First-principles data

When Ba4 Ir3 O12 Sc1 (R-3m) is calculated with hybrid DFT (HSE06), the calculated Eg (direct) is 0.94 eV.

We ran r²SCAN+rVV10 on Al2 Ba1 Se4 (P4/nbm) and found that its average Bader volume of Ba is 27.9 Å3, its average Bader volume of Al is 6.0 Å3 and its average Bader volume of Se is 38.9 Å3.

When Al1 Ir1 O8 Sr4 (P21/c) is calculated with DFT (r2SCAN), the partial DOS of Sr 4d states at EF per eV and Sr atom is 0.027, the partial DOS of Al 3p states at EF per eV and Al atom is 0.005, the partial DOS of Ir 5d states at EF per eV and Ir atom is 1.33 and the partial DOS of O 2p states at EF per eV and O atom is 0.14.

We ran DFT (r2SCAN) on Rh2 Ru3 V3 (Pmmm) and found that its maximum ρλ over the transport axes is 9.77 ×10⁻¹⁶ Ω m² and its transport spin polarisation is 3 %.

When Ga1 Hf1 Ni1 (P-62m) is calculated with DFT (r2SCAN), the 11 component of the elastic stiffness tensor in Voigt notation is 280 GPa, the 12 component of the elastic stiffness tensor in Voigt notation is 86.5 GPa, the 13 component of the elastic stiffness tensor in Voigt notation is 127 GPa, the 33 component of the elastic stiffness tensor in Voigt notation is 228 GPa and the 44 component of the elastic stiffness tensor in Voigt notation is 118 GPa.

We ran DFT (r2SCAN) on B5 Rh3 W2 (Imm2) and found that its average Bader volume of W is 12.4 Å3, its average Bader volume of Rh is 15.0 Å3 and its average Bader volume of B is 7.1 Å3.

When Fe2Pt3 (Fdd2) is calculated with DFT (r2SCAN), the minimum Fe–Pt interatomic distance is 2.56 Å.

We ran DFT (r2SCAN) on Ag3 Ba3 In2 (Cmcm) and found that its average Bader volume of Ba is 31.8 Å3, its average Bader volume of Ag is 32.8 Å3 and its average Bader volume of In is 31.3 Å3.

We ran r²SCAN+rVV10 on Bi3 In7 Sn2 (P2/m) and found that its Sn 5p orbital occupancy per atom is 2.3, its occupied Sn 5p band center relative to the Fermi level is -3.02 eV, its Bi 6s orbital occupancy per atom is 1.8, its occupied Bi 6s band center relative to the Fermi level is -10.77 eV, its Bi 6p orbital occupancy per atom is 3.0 and its occupied Bi 6p band center relative to the Fermi level is -2.92 eV.

When ZrTiO4 (P1) is calculated with hybrid DFT (HSE06), the calculated Eg (direct) is 4.41 eV and the calculated band gap with SOC is 4.40 eV. Experimentally, ZrTiO4 (alloy, Pbcn) has a band gap of 3.65 eV (diffuse reflectance at room temperature).

When Ca4 Fe1 O5 (C2/m) is calculated with r²SCAN+U, the Bader partial charge averaged over Ca sites is 1.52 e, the Bader partial charge averaged over Fe sites is 1.36 e and the Bader partial charge averaged over O sites is -1.49 e.

We ran DFT (r2SCAN) on Ga1 Hf1 Pd2 (Pmmn) and found that its R(450 nm) is 49 %, its R(550 nm) is 51 %, its R(633 nm) is 51 % and its R(650 nm) is 51 %.